First-principles data

GaAlNP (No. 9) / DD-RSH-CAM / computed VBM–CBM gap: 2.56 eV
Ag2GeTe3 (No. 36) / PBE0 / computed VBM–CBM gap: 1.28 eV; vs experimental value: Ag2GeTe3 (phase not stated): band gap 0.25 eV (electrical)
LiRhS2 (P-3m1) / WC / computed VBM–CBM gap: 0.78 eV
Sr6Se3TeS2 (No. 12), fixed Ba6Se3TeS2 cell / r²SCAN / computed VBM–CBM gap: 2.84 eV
NbAs (No. 129), fixed HfAs cell / HISS / computed VBM–CBM gap: 0.00 eV; vs experimental value: unstrained NbAs (I41md): band gap 0 eV (a metal, no gap)
CsYSe2 (R-3m) / r²SCAN / computed VBM–CBM gap: 2.23 eV
TiSnPtSe6 (No. 156), +1.2% (0001) biaxial strain / PBEsol+DMFT / computed VBM–CBM gap: 0.00 eV
Ag2CuAsTe4 (No. 82), +2% (110) biaxial strain / HISS (remark: doubtful) / computed VBM–CBM gap: 0.53 eV
Mg2NbRh4In (P4/mmm) / LAK / computed VBM–CBM gap: 0.00 eV
Ag2Cu2Al5In3 (No. 42) / HISS / computed VBM–CBM gap: 0.00 eV
Sr4O2IBr3 (No. 8) / WC / computed VBM–CBM gap: 3.46 eV
Al5PBi2Sb2 (No. 160) / r2SCAN+rVV10+SOC / computed VBM–CBM gap: 0.00 eV
HgCu2SiS2Se2 (No. 42) / HSE / computed VBM–CBM gap: 1.38 eV
NaRhSe2 (No. 166) / MN15 / computed VBM–CBM gap: 2.98 eV
Ti3TaIn2 (No. 123) / HSE / computed VBM–CBM gap: 0.00 eV
AlB2N3 (P-4m2), +1% biaxial strain in the (001) plane / r²SCAN / computed VBM–CBM gap: 2.92 eV
HfGe3S2Se6 (No. 6) / BEEF-vdW / computed VBM–CBM gap: 0.00 eV
Cs2SrF4 (No. 139), +0.5% (001) biaxial strain / PBEsol+D3(BJ) / computed VBM–CBM gap: 5.90 eV
TiIr2Au (P4/mmm) / HSE12 / computed VBM–CBM gap: 0.00 eV
Sr2Zn3Al (No. 187) / r²SCAN / computed VBM–CBM gap: 0.00 eV
Ga2STe2 (Cm) / HSE / computed VBM–CBM gap: 2.36 eV
Ti3V3C2N4 (No. 156) / HSE / computed VBM–CBM gap: 0.00 eV
LaSc3S4 (No. 221), -1.5% (001) biaxial strain / HSE12 / computed VBM–CBM gap: 0.00 eV
CsLiHgS2 (No. 119), fixed CsLiHgSe2 cell / DD-r2SCANH / computed VBM–CBM gap: 2.47 eV
Re3Si (Pm-3n) / GGA-PBEsol / computed VBM–CBM gap: 0.00 eV
BaZnO2 (No. 63), (010) plane strained biaxially by +2%, remaining dimensions unchanged / HSE / computed VBM–CBM gap: 3.69 eV
In2Al2S2TeSe (No. 6) / LDA / computed VBM–CBM gap: 0.80 eV
AlGaN2 (P-4m2), 2 + 2 superlattice / DD-r2SCANH / computed VBM–CBM gap: 4.67 eV
YZrP2 (No. 12) / HSE / computed VBM–CBM gap: 0.00 eV
CaPdGa2Ge (I4mm) / HSE12 / computed VBM–CBM gap: 0.00 eV
In2Ga2TeSe2S (No. 8) / HSE06+D3(BJ) / computed VBM–CBM gap: 1.28 eV
Ge3Se5O (No. 1) / DD-RSH-CAM / computed VBM–CBM gap: 2.19 eV